DFT results

compound; symmetry; functional; result; observed
K2ThMo3O12; C2/c; r²SCAN; atomic volume 15.4 Å³/atom; volume = 15.33 Å³/atom (diffraction)
TaNb5; Cmmm; r²SCAN; "plasma frequency ωp 8.12 eV; rms band velocity at the Fermi level 5.77 ×10⁵ m/s; figure of merit ρ0λ 4.59 ×10⁻¹⁶ Ω m²; lowest free-carrier plasma energy 7.65 eV; largest principal plasma frequency 8.40 eV; figure of merit ρλ along the optimal transport axis 4.28 ×10⁻¹⁶ Ω m²"; -
LaRh2Ga; R-3m; r²SCAN; "Rh–Ga nearest-neighbor distance 2.55 Å; La–Rh nearest-neighbor distance 3.09 Å"; -
rhombohedral Li₃Tm₃ZrS₈; R3̄m, rhombohedral; r²SCAN; "electric field gradient Vzz at Li 0.006 ×10²¹ V/m²; ηQ(Li) 0.38; magnitude of CQ(Li) 0.0059 MHz; Li NQR frequency ν_NQR (highest line) 0.003 MHz; electric field gradient Vzz at Zr 0.38 ×10²¹ V/m²; ηQ(Zr) 0.00"; -
orthorhombic ZrCoGe₃; Cmmm, orthorhombic; r²SCAN; "interband part of Im ε(ω) at a photon energy of 0.5 eV 34; interband part of Im ε(ω) at a photon energy of 0.75 eV 30; interband part of Im ε(ω) at a photon energy of 1 eV 19; interband part of Im ε(ω) at a photon energy of 1.25 eV 19; interband part of Im ε(ω) at a photon energy of 1.5 eV 21; interband part of Im ε(ω) at a photon energy of 2 eV 24"; -
monoclinic Rb₂Pr₂PaSe₆; C2/m, monoclinic; r²SCAN+rVV10 shifted to the HSE06 gap; "refractive index in the long-wavelength limit 2.18; ε∞ 4.74; index of refraction at 589 nm 2.43; long-wavelength birefringence 0.182; birefringence Δn at 589 nm 0.414; lowest photon energy with direct absorption coefficient α_dir ≥ 1 μm⁻¹ 2.09 eV"; -
BaMoAsO6; P312; r²SCAN+U; atomic volume 14.5 Å³/atom; -
triclinic C₆H₁₅AgF₆N₃P; P1̄, triclinic; r²SCAN+rVV10; splitting of the top two valence bands 0.09 eV; -
orthorhombic BaSeS₃; Pnma, orthorhombic; r²SCAN+rVV10 shifted to the HSE06 gap; "refractive index in the long-wavelength limit 2.48; ε∞ 6.13; index of refraction at 589 nm 2.69; long-wavelength birefringence 0.321; birefringence Δn at 589 nm 0.426; lowest photon energy with direct absorption coefficient α_dir ≥ 1 μm⁻¹ 2.59 eV"; -
KCuScF6; C2; r²SCAN; "E(VB) − E(VB−1) in the spin channel of the valence-band maximum 0.91 eV; energy distance to the opposite-spin VBM 0.78 eV"; -
tetragonal Ba₂SrSn₂O₇; I4/mmm, tetragonal; r²SCAN; "electron DOS mass mde 0.38 m0; conduction band effective density of states Nc at 300 K 5.9e+18 cm^-3; E_CB2 − E_CB1 1.41 eV; effective mass of holes 4.9 m0; valence band DOS mass 12 m0; effective density of states in the valence band at 300 K 1.1e+21 cm^-3"; -
monoclinic CsAgLaCl₅; C2/c, monoclinic; r²SCAN + SOC; "spin-splitting energy ΔE (VB) 0.00 meV; linear-in-k valence-band spin-splitting parameter 0.00 eV Å; spin-orbit-induced spin splitting in the conduction band 0.00 meV; k-linear conduction-band spin-splitting coefficient 0.00 eV Å"; -